Calculated properties

CoPd$_3$Si$_8$ [No. 65] (at the lattice parameters of CoNi$_3$Si$_8$) was studied in DFT-PBE, where its avg. NN distance r$_{NN}$ equals 2.280 Å and its ⟨d⟩ from the Pd site to its 8 NNs equals 2.373 Å.

Within PBE+D3(BJ), ordered Hf$_{0.25}$Zr$_{0.75}$Se$_2$ [No. 164] (-0.8% isotropic strain within the (0001) plane) is found to have a unit-cell edge length a of 7.409 Å, a length of lattice vector c of 6.065 Å, a density ρ of 6.243 g/cc, an avg. NN distance r$_{NN}$ of 2.670 Å, a distance from hafnium to the closest atom in its first coordination shell of 2.664 Å and a distance from hafnium to the furthest atom in its first coordination sphere of 2.664 Å.

Within DFT-PBE, Li$_4$AgInSn$_2$ [No. 166] is found to have a density of states within about 0.2 eV of the Fermi energy of 0.316 states/eV per atom.

Ga [I-43d] (+1.6% uniaxial strain along [111], other dimensions held) was studied in PET-OMat-S (machine-learned potential), where its strain energy E$_s$ equals -0.696 meV/atom and its longitudinal stress in uniaxial tension (+) or compression (−) equals 0.177 GPa.

Within PET-OMAD-S (machine-learned potential), ordered GeS$_{0.5}$Se$_{0.5}$ [No. 166] is found to have a bulk modulus of 66 GPa.

MgSnSeTe [No. 123] was studied in DFT-PBE, where its atomic volume equals 27.3 Å³/atom.

CsLaSn$_2$O$_6$ [No. 121] was studied in MACE-MPA-0 (machine-learned potential) (remark: without LO-TO splitting), where its top zone-centre optical mode equals 636 1/cm.

Within DFT-PBE, Sc2RuBiO6 [R3] is found to have a density ρ of 6.443 g/cc, an avg. NN distance r$_{NN}$ of 2.082 Å, a unit-cell edge length a of 5.478 Å, a length of lattice vector c of 14.76 Å and a ⟨d⟩ from the Ru site to its 6 NNs of 2.099 Å.

Ga$_2$CS [No. 156] (+1.2% isotropic strain within the (10$\bar{1}$0) plane) was studied in DFT-PBEsol, where its lowest optical-branch frequency at the BZ center (negative for an imaginary mode) equals 97.49 1/cm.

Within DFT (LDA), HgMnTe$_2$ [No. 164] (remark: doubtful: it relaxed to a cell whose proportions differ from the given one's by over 8%) is found to have a magnetic moment of 0.75 μB/atom.

zinc-blende ZnS [F-43m] was studied in DFT-PBEsol, where its atomic volume equals 19.2 Å³/atom. Measurements on it find a volume of 19.09 Å³/atom (diffraction).

Within Stillinger-Weber (force field), Zn2STe [P3m1] is found to have an atomic volume of 24.3 Å³/atom.

w-boron nitride [No. 186] (+2.4% isotropic strain within the (0001) plane) was studied in DFT-PBE, where its strain perpendicular to the (0001) plane equals -0.272 %.

A two-dimensional crystal of Li$_4$OI$_2$ (isotropic in-plane strain of +1.5%) was studied in DFT-PBEsol, where its VBM depth below vacuum equals 5.96 eV.

CrVO3 [R3c] was studied in vdW-DF-cx, where its heat of formation equals -2.27 eV/atom.

Within DFT (LDA), Pt$_3$Al$_7$ [No. 229] is found to have a calculated band gap of 0.00 eV.

TiSiO4 [P-6m2] (-0.5% uniaxial strain along [11-20]) was studied in DFT-PBE, where its atomic volume equals 20.9 Å³/atom.

trigonal InGaAl₂Sb₄ [No. 156] (P3m1 ordering, 30% unlike pairs) was studied in PBEsol+D3(BJ) (remark: doubtful: it includes the strain energy of another functional's geometry), where its E$_{rel}$ (reference: P3m1 ordering, 20% unlike pairs) equals -0.824 meV/atom.

Within DFT (LDA), tungstia [No. 113] is found to have an atomic volume of 13.6 Å³/atom. Experiment gives WO3 (P21/c) a volume of 13.24 Å³/atom (diffraction).

Within DFT-PBE, InSrN [No. 131] (at the lattice parameters of LiSrN) is found to have an avg. NN distance r$_{NN}$ of 2.193 Å and a ⟨d⟩ from the In site to its 2 NNs of 1.966 Å.

Within LDA+SOC, Ga$_3$P$_2$As [No. 156] ((0001) plane strained biaxially by +1.6%, remaining dimensions unchanged) is found to have an average electron effective mass of 0.06 m_0.

Within r2SCAN+rVV10, ordered Ge$_{1.5}$Si$_{0.5}$C [No. 156] is found to have a unit-cell edge length a of 3.045 Å, a length of lattice vector c of 11.45 Å, a density ρ of 4.875 g/cc, an avg. NN distance r$_{NN}$ of 1.976 Å, a distance from germanium to the closest atom in its first coordination shell of 1.975 Å and a distance from germanium to the furthest atom in its first coordination sphere of 2.513 Å.

AuGaSe2 [P3m1] was studied in PET-MAD-S 1.6 (machine-learned potential), where its atomic volume equals 25.4 Å³/atom.

A sheet of Mo4S3O5 was studied in DFT-r2SCAN (remark: without LO-TO splitting), where its top zone-centre optical mode equals 675 1/cm.

ScLuO$_3$ [No. 156] was studied in DFT-r2SCAN, where its average electron effective mass equals 0.99 m_0.

HfZrW$_2$S$_8$ [No. 12] was studied in DFT-r2SCAN, where its atomic volume equals 20.4 Å³/atom.

Within DFT-r2SCAN, diruthenium phosphide [No. 62] (-0.5% isotropic strain within the (001) plane) is found to have a density of states within about 0.4 eV of the Fermi energy of 0.820 states/eV per atom.

vanadium dioxide fluoride [No. 123] was studied in DFT-PBEsol, where its atomic volume equals 12.5 Å³/atom.

LiInOTe [No. 25] (-1.6% isotropic strain within the (001) plane) was studied in DFT (LDA), where its density of states within about 0.2 eV of the Fermi energy equals 0.238 states/eV per atom and its ⟨v$_F$⟩ equals 5.026 10⁵ m/s.

WMoO6 [Pmc21] was studied in HSE06@PBE, where its calculated E$_g$ (direct) equals 3.903 eV.

dimercury oxide [No. 224] (pressurized to 1.5 GPa) was studied in MACE-MPA-0 (machine-learned potential), where its atomic volume equals 23.5 Å³/atom.

Within DFT-r2SCAN, Ga6PAs5 [Cm] is found to have a heat of formation of -0.46 eV/atom.